Computed values

Crystal & Space group & System & Functional & Remark & Mean atomic volume [Å3/atom] & experiment \\
\hline
LiLu$_4$AlSe$_8$ & #216 & under biaxial strain of -1.2% in the (110) plane & PET-MAD-S 1.6 (machine-learned potential) & - & 25.3 & - \\
WO$_3$ & #204 & - & GGA-PBE & - & 14.1 & WO3 (P21/c): volume 13.24 Å³/atom (diffraction) \\
AlCu & #59 & - & EAM (force field) & doubtful: it relaxed to a cell whose proportions differ from the given one's by over 8% & 14.5 & AlCu (C2/m): volume 14.03 Å³/atom (diffraction) \\
Nb$_3$TiSe$_8$ & #12 & - & SevenNet-l3i5 (machine-learned potential) & - & 22.5 & - \\